Computed values

At the GLLB-SC level, trigonal Sc₂GaN₃ (space group P-3m1) shows a computed energy band gap of 2.29 eV.
At the HSE06+D3(BJ)-ATM level, a nanosheet of orthorhombic SnO (space group Pmn2₁) (number of layers: 1) shows a computed energy band gap of 3.41 eV. As measured, SnO (P4/nmm) has an optical gap of 4.2 eV (nanostructure, 1 layer, electron energy-loss onset).
At the r²SCAN level, Cd3Zn2SeTe4 (space group F222) shows a computed energy band gap of 1.16 eV.
At the PBE level, a (001)-oriented surface of monoclinic ZnSeO₄ (space group P2/c) (film 4.8 angstroms in thickness) (remark: doubtful: the cells may differ in a second way, such as a distortion that only some of them made, so their differences needn't come from the stated change) shows a computed energy band gap of 2.88 eV.